Calculated properties

PBE gives Ca1 Cd1 S8 Zn6 (space group P-42m) a lowest ω_opt(Γ) (< 0 if imaginary) of 62.20 cm^-1, a ⟨ε∞⟩ of 5.698 and a directionally averaged long-wavelength refractive index of 2.387.

r2SCAN gives ZrTiSn2S8 (space group C2/m) (-3.6% biaxial strain in the (001) plane) a maximum distance from Sn to its first-shell neighbors of 2.584 Å and a strain along the (001) plane normal of 1.599 %.

AM05 gives Hf2 K1 O6 Sc1 (space group Amm2) (remark: doubtful) an electron effective mass m* of 1.85 m_e.

PBEsol predicts that Ni1 Pd1 Si2 (space group P4mm) (remark: without LO-TO splitting) has a highest Γ-point phonon frequency of 393 cm^-1.

PET-OMat-S (machine-learned potential) predicts that C2 Mo1 Si1 (space group P63mc) (remark: without LO-TO splitting) has a highest Γ-point phonon frequency of 781 cm^-1.

SevenNet-0 (machine-learned potential) gives Fe2Co3Cu3 (space group P4mm) a Hill-averaged shear modulus GH of 50.18 GPa, an E_VRH of 136.4 GPa, a C11 of 205.9 GPa, a C12 of 162.4 GPa, a C13 of 142.8 GPa and a C33 of 171.1 GPa.

PBEsol gives Pd1 Se1 (space group P42/mmc) a bulk modulus of 90 GPa.

revPBE predicts that Cr2 Ge1 Si1 Te6 (space group R3) has an electron effective mass m* of 0.87 m_e.

r2SCAN predicts that Lu1 N8 O6 Si6 Y3 (space group Cm) (remark: doubtful: it includes the strain energy of another functional's geometry) has an E_form of -2.37 eV atom⁻¹.

PBEsol gives KSrHfBiO6 (space group F-43m) (+0.75% biaxial strain in the (001) plane) (remark: doubtful) an electron effective mass m* of 0.36 m_e.

HSE06@PBE gives Ca1 K1 O6 Ta1 Zr1 (space group F-43m) (at 6 GPa) a calculated band gap of 4.67 eV.

As measured, B1 O4 P1 (P3121) at ambient pressure has a volume of 9.48 Å³/atom (diffraction). PBEsol predicts that B1 O4 P1 (space group P21) (at 15 GPa) has an atomic volume of 9.1 Å³ per atom.

PBE predicts that F5 Mg1 Sb1 (space group P21/c) (-0.8% biaxial strain in the (010) plane) has an electron effective mass m* of 0.93 m_e.

rev-vdW-DF2 predicts that Cu2ZnSnS4 (space group P4mm) has a calculated band gap of 0.00 eV.

As measured, YIn3 (Pm-3m) at ambient pressure has a volume of 24.33 Å³/atom (diffraction). PBEsol gives YIn3 (space group Fm-3m) (at 3 GPa) an atomic volume of 23.8 Å³ per atom.

Measurements on unstrained LiOH (P4/nmm) find a highest zone-centre phonon of 3678 cm⁻¹ (powder, infrared absorption). PBE+D3(BJ) predicts that LiOH (space group P4/nmm) (+1.5% uniaxial strain along [100], other dimensions held) (remark: without LO-TO splitting) has a highest Γ-point phonon frequency of 3778 cm^-1.